crystal & symmetry & case & method & remark & result & experiment \\
\hline
(110)-oriented tetragonal CaMgYZn surface & P4mm, No. 99 & slab thickness = 10.1 Å & PBEsol & - & vacuum work function 3.20 eV & - \\
Au & Im-3m & - & PBEsol+SOC & - & electronic density of states near the Fermi level (within about 0.4 eV) 0.298 states/eV per atom & - \\
monoclinic Al$_{5}$As$_{2}$Sb$_{3}$ & Cm, No. 8 & - & rev-vdW-DF2 & - & calculated VBM–CBM gap 1.15 eV & - \\
MgRhCu2 & P4/mmm & neutral H interstitial, 32-atom cell, from the pure elements & PBEsol & - & defect formation enthalpy ΔH$_{f}$ -0.54 eV & - \\
CaCoNiSi2 & I-4m2 & (100) surface, 7.7 Å film & r2SCAN & doubtful: the cells may differ in a second way, such as a distortion that only some of them made, so their differences needn't come from the stated change & electronic density of states near the Fermi level (within about 0.2 eV) 0.609 states/eV per atom & - \\
(100)-oriented orthorhombic BeHgS$_{2}$ surface & Pmn2$_{1}$, No. 31 & slab thickness = 7.4 Å & PBEsol & - & surface energy γ 0.30 J/m² & - \\
hexagonal Ni$_{2}$Mo$_{3}$O$_{8}$ & P6$_{3}$mc, No. 186 & - & HSE06 & - & unit-cell edge length a 5.708 Å; c-axis length 9.959 Å & a = 5.757, c = 9.88 Å (300 K, powder diffraction) \\
(10-11)-oriented rhombohedral Pd$_{2}$AuSn$_{4}$ surface & R-3m, No. 166 & slab thickness = 11.2 Å & PBEsol & doubtful & vacuum work function 4.34 eV & - \\
orthorhombic Cs$_{4}$Ba$_{2}$Cl$_{4}$IBr$_{3}$ & Amm2, No. 38 & - & r2SCAN & - & volume per atom 47.2 Å3/atom & - \\
cubic K2NaRhF6 (110) & No. 225 & film 11.8 angstroms in thickness & HISS & - & calculated direct gap E$_{g}$,dir 5.409 eV & - \\
(010)-oriented orthorhombic Mg$_{2}$ScSn$_{3}$ surface & Cmmm, No. 65 & slab thickness = 7.1 Å & LDA & doubtful & vacuum work function 4.12 eV & - \\
orthorhombic zinc metavanadate (ZnV$_{2}$O$_{6}$) & Amm2, No. 38 & (110) surface, slab thickness = 5.6 Å & PBEsol+U & - & surface energy γ 0.56 J/m² & - \\
orthorhombic Si$_{13}$C & Imm2, No. 44 & neutral V$_\text{Si}$ (site 3 of 7), 28 atoms/cell & LDA & - & calculated gap between the highest occupied and lowest unoccupied levels 0.000 eV & - \\
rhombohedral Ca$_{3}$TaO$_{6}$ & R-3, No. 148 & neutral Ca$_\text{Ta}$ (site 2 of 2), relative to the pure elements, supercell of 40 atoms & r2SCAN & - & defect formation enthalpy ΔH$_{f}$ 10.73 eV & - \\
Ca2PtAu & P4/mmm & - & r2SCAN & - & formation energy from the elements -0.89 eV/atom & - \\
monoclinic Ca$_{6}$SeTe$_{4}$S & C2/m, No. 12 & - & r2SCAN & - & theoretical density 3.985 g/cm3; average nearest-neighbor distance ⟨d$_{NN}$⟩ 3.025 Å; unit-cell edge length a 7.612 Å; lattice parameter b 13.20 Å; c-axis length 7.611 Å; β angle of the conventional unit cell 110.0 degrees & - \\